{"formula": "thulium copper oxide TmCuO2", "sg": "R-3m", "xc": "HSE06", "remark": "4f levels left out", "calculated direct band gap [eV]": 4.07}
{"formula": "barium nickel tantalate", "sg": "P-3m1", "xc": "HSE06", "calculated direct band gap [eV]": 5.10}
{"formula": "CaCdSn2As4", "sg": "I-4", "xc": "r2SCAN+rVV10", "calculated direct band gap [eV]": 0.53}
{"formula": "Ba2ZnS3", "sg": "Pnma", "xc": "HSE06", "calculated direct band gap [eV]": 2.91, "measured": "band gap = 3.18 eV (powder, optical absorption spectrum)"}
{"formula": "tellurium(IV) oxide", "sg": "P212121", "xc": "HSE06", "calculated direct band gap [eV]": 4.17, "calculated SOC-corrected band gap [eV]": 3.94, "measured": "TeO2 (alpha-TeO2 (paratellurite), P41212): smallest direct gap = 3.79 eV (powder, diffuse reflectance spectroscopy); TeO2 (α, P41212): optical gap = 3.75 eV"}
{"formula": "magnesium orthogermanate", "sg": "Cmc21", "xc": "r2SCAN0", "calculated direct band gap [eV]": 6.96, "mass density [g cm⁻³]": 4.80, "E_compound − E_competing phases [meV/atom]": 122, "measured": "Mg2GeO4 (olivine, Pnma): density = 4.04 g/cm³; Mg2GeO4 (spinel, Fd-3m): optical gap = 5.1 eV (film, spectroscopic ellipsometry)"}
{"formula": "BaMn2O4", "sg": "Pbcn", "xc": "HSE06", "calculated direct band gap [eV]": 4.09, "calculated SOC-corrected band gap [eV]": 4.02}
{"formula": "As16S17", "sg": "P2", "xc": "HSE06", "calculated direct band gap [eV]": 2.31}
{"formula": "AgInTeSe", "sg": "Cc", "xc": "HSE06", "calculated direct band gap [eV]": 0.92}
{"formula": "SnSi2O6", "sg": "C2/c", "xc": "HSE06", "calculated direct band gap [eV]": 5.33}
{"formula": "BaZn(CO3)F2", "sg": "P63/m", "xc": "HSE06", "calculated direct band gap [eV]": 7.21}
{"formula": "strontium diazide", "sg": "Fddd", "xc": "HSE06", "calculated direct band gap [eV]": 5.00}
{"formula": "Ag2HgSiTeS3", "sg": "Cm", "xc": "HSE06", "calculated direct band gap [eV]": 1.31}
{"formula": "bismuth selenide chloride", "sg": "Pnma", "xc": "HSE06", "calculated direct band gap [eV]": 2.54}
{"formula": "Rb2Hg(TeO3)2", "sg": "C2/m", "xc": "HSE06", "calculated direct band gap [eV]": 4.43, "calculated SOC-corrected band gap [eV]": 4.22, "mass density [g cm⁻³]": 5.36, "E_compound − E_competing phases [meV/atom]": 51}
{"formula": "Cd2SnSiP4", "sg": "I-4", "xc": "r2SCANh", "calculated direct band gap [eV]": 2.11, "calculated SOC-corrected band gap [eV]": 2.10, "mass density [g cm⁻³]": 4.44, "E_compound − E_competing phases [meV/atom]": 4}